Calculations on the (001) surface of HfTiO4 [P2/c] (7.6 Å film) with PBEsol0 yield an EA of 3.19 eV.

With DFT-r2SCAN, we obtain for Sc4InN5(100) surface [C2/m] (18.4 Å slab) an EA of 3.28 eV.

Calculations on a sheet of PdPt2SeS5 with DFT-r2SCAN (remark: doubtful) yield an EA of 4.95 eV.

Calculations on an atomically thin sheet of Ta2MoO8 with DFT-r2SCAN (remark: doubtful) yield an EA of 6.97 eV.

With HSE06@PBE, we obtain for an atomically thin sheet of β-MgCl2 (layer count 2) an EA of 1.90 eV.

With DFT-PBEsol, we obtain for Ge2Si3(001) surface [C2/m] (slab thickness 10.6 Å, H-passivated) an EA of 3.70 eV.

Calculations on orthorhombic Cd2SnO4(010) surface (10.1 Å slab) with PBE+D3 yield an EA of 5.23 eV.

With DFT-PBEsol, we obtain for Ga4AlP2As3(11-20) surface [R3m] (7.9 Å slab) an EA of 4.19 eV.

With DFT-r2SCAN, we obtain for the (001) surface of InGaS3 [C2/m] (14.0 Å film) an EA of 5.70 eV.

Calculations on Ba2PtH6(110) surface [Cmce] (5.4 Å slab) with DFT-PBE yield an EA of 1.62 eV.

With DFT-PBEsol, we obtain for Ga2AlSbAs2(11-20) surface [P3m1] (6.2 Å slab) an EA of 4.91 eV.

With DFT-PBE, we obtain for an atomically thin sheet of rhombohedral WS2 (layer count 4) (remark: doubtful) an EA of 3.89 eV.

With DFT-PBEsol, we obtain for MgCd3O4(010) surface [Amm2] (13.0 Å slab) an EA of 5.02 eV.

With DFT-PBEsol, we obtain for GaAlP2(11-20) surface [P3m1] (5.8 Å slab) an EA of 4.65 eV.

With DFT-PBE, we obtain for ZnSnO3(001) surface [C2/m] (7.5 Å slab) an EA of 5.70 eV.

With DFT-PBEsol, we obtain for GaAlN2(11-20) surface [P3m1] (9.4 Å slab) an EA of 3.54 eV.

Calculations on a sheet of ZrSnS4 [P2/m] (4 layers) with PBE+D3(BJ) yield an EA of 6.39 eV.

With DFT (LDA), we obtain for an atomically thin sheet of AgNO2 [Imm2] (layer count 3) an EA of 5.98 eV.

Calculations on Mg2Zn2S3Se(11-20) surface [P3m1] (5.9 Å slab) with DFT-r2SCAN yield an EA of 2.97 eV.

Calculations on a slab model of the (001) surface of RbBH4 (slab thickness of about 10 Å, indexed in the ordered cell, H atoms nearest the surface replaced with Cl) with DFT-PBE yield an EA of 2.49 eV.

With AM05, we obtain for InGa2SbAs2(11-20) surface [P3m1] (8.6 Å slab) an EA of 3.75 eV.

With DFT-PBE, we obtain for Pb2CdAs2(100) surface [Cmc21] (4.5 Å slab) an EA of 3.15 eV.

Calculations on the (10-10) surface of wurtzite GaN [P63mc] (11.0 Å film) with RPBE yield an EA of 3.80 eV. Experiment gives it an electron affinity of 4.06 eV ((10-10) face, scanning tunnelling spectroscopy in vacuum).

Calculations on AlTaO4(100) surface [I-4m2] (3.8 Å slab) with DFT (LDA) yield an EA of 3.85 eV.

With DFT-PBEsol, we obtain for the (11-20) surface of PbSiGe2 [P3m1] (4.2 Å film) an EA of 4.49 eV.

With DFT (LDA), we obtain for Sn3Se2Te(100) surface [Immm] (4.4 Å slab) an EA of 3.99 eV.

Calculations on an atomically thin sheet of BiSbS3 with PBE+D3(BJ) (remark: doubtful) yield an EA of 4.56 eV.

With r²SCAN+D3(BJ), we obtain for an atomically thin sheet of Bi2Sb2SeTe4S (remark: doubtful) an EA of 4.75 eV.

With DFT-PBE, we obtain for the (101) surface of PtS [P42/mmc] (12.2 Å film) an EA of 4.96 eV.

Calculations on w-BN(11-20) surface [P63mc] (7.7 Å slab) with DFT-PBE yield an EA of 2.65 eV. When BN (cubic, F-43m) is measured, the electron affinity is -0.3 eV.

With DFT-HSE06, we obtain for an atomically thin sheet of GaAlO3 [R3m] (layer number N = 1) (remark: doubtful) an EA of 6.58 eV.

With DFT (LDA), we obtain for a sheet of CdSn3O4 [Amm2] (2 layers) (remark: doubtful) an EA of 4.59 eV.